Computed values

[PBE0] chalcopyrite AgAlS2 (space group I-42d): computed band gap = 3.54 eV [experiment: band gap = 3.13 eV (chalcopyrite)]
[rev-vdW-DF2] PbSnSSe (space group Amm2): computed band gap = 0.66 eV
[GGA-PBEsol] Zn3TeO6 (space group R3), -1.2% biaxial strain in the (0001) plane: computed band gap = 1.21 eV
[HSE03] NiSb2O6 (space group P-31m), on the lattice of NiAs2O6: computed band gap = 3.61 eV [experiment: NiSb2O6 (tetragonal trirutile, P42/mnm): band gap = 3.2 eV (powder, nanostructure, UV-vis absorption)]
[GGA-PBEsol] Ru3Ni (space group Pmmm), +2% biaxial strain in the (001) plane: computed band gap = 0.00 eV
[GGA-PBE] CdMgTe2 (space group P3m1): computed band gap = 1.24 eV
[HSE06] La2YLuO6 (space group Pm), +1.6% biaxial strain in the (100) plane: computed band gap = 5.37 eV
[GW (G0W0 from PBE)] AlTaO4 (aluminum tantalate) (space group P-4m2): computed band gap = 4.63 eV
[HSE06@PBE] Cs2LiLuCl6 (space group R-3m), +2.4% [11-20] uniaxial strain: computed band gap = 6.80 eV
[GGA-PBE] LaTaO4 (lanthanum tantalate) (space group P-4m2), in the YTaO4 lattice: computed band gap = 1.78 eV
[GGA-PBEsol] SrSc2ZrO6 (space group P4/mmm): computed band gap = 1.40 eV
[r²SCAN] In3La (space group P4/mmm), in the Li3La lattice: computed band gap = 0.00 eV [experiment: unstrained In3La (AuCu3 type, Pm-3m): band gap = 0 eV (a metal, no gap)]